DFT results

SevenNet-0+D3(BJ) (machine-learned potential) predicts that In4HgP4S (space group R3m, #160) has an elastic constant C44 of 18.00 GPa, a Poisson's ratio (Hill average) of 0.339, a longitudinal speed of sound in a polycrystal of 4.104 km/s, a transverse speed of sound in a polycrystal of 2.026 km/s and an elastic Debye temperature of 229.8 K.
hybrid DFT (HSE06) gives BiSn3Cd3As2Sb3 (space group Cm, #8) a volume of 33.2 Å³/atom.
hybrid DFT (HSE06) predicts that WZ indium(III) arsenide (+0.8% uniaxial strain along [0001]) has a calculated band gap of 0.39 eV. When InAs (wurtzite, P63mc) is measured, the band gap is 0.48 eV (nanostructure, 10 K, polarized photocurrent spectroscopy).
DFT (r2SCAN) predicts that Ga2Al3N4As (space group R3m, #160) has a density of states within about 0.2 eV of the Fermi level of 0.115 states/eV per atom.
DFT (r2SCAN) gives titania-II (space group Pbcn, #60) (+1.8% shear strain between [001] and [100]) (remark: without LO-TO splitting) a highest zone-center phonon frequency of 822 cm-1. In experiments on unstrained TiO2 (P42/mnm), the highest zone-centre phonon is 828 cm⁻¹ (300 K, polarised Raman).
optPBE-vdW gives AlNb (space group P213, #198) (on the lattice of NbSn) a density of states within about 0.2 eV of the Fermi level of 1.080 states/eV per atom.
DFT (LDA) gives CaMgAsBr (space group P4/nmm) (remark: doubtful: it includes the strain energy of another functional's geometry) a formation energy of -1.29 eV/atom.
hybrid DFT (HSE06) predicts that NiNbTi (space group Ima2, #46) has a calculated band gap of 0.00 eV.